marcasite-type RuAs2 in Pnnm, (010) surface; r2SCAN+rVV10; surface energy σ 1.71 J/m²
CeNiSn intermetallic in Pnma; PBEsol; mean atomic volume 20.3 Å³ per atom; vs measured: volume = 21.77 Å³/atom (diffraction)
TlCaI3 in Pnma; r2SCAN+rVV10; crystal density 5.36 g/cm3; energy above the lowest-energy combination of other phases 6 meV per atom; cohesive energy Ec 3.19 eV/atom
BaPaIr2 in Fm-3m, (331) surface; r2SCAN; vacuum work function 2.21 eV